{"formula": "bismuthinite (Bi2S3)", "sg": "Pnma", "xc": "HSE12", "theoretical band gap [eV]": 2.26, "measured": "band gap 1.3 eV (orthorhombic)"}
{"formula": "YRhSi", "sg": "P4/nmm, No. 129", "xc": "HSE03", "theoretical band gap [eV]": 0.00}
{"formula": "AlGa3C2O2", "sg": "Fmm2", "xc": "HISS", "theoretical band gap [eV]": 2.40}
{"formula": "Ag2VAsO6", "sg": "P-1", "xc": "DFT-HSE06", "theoretical band gap [eV]": 2.91}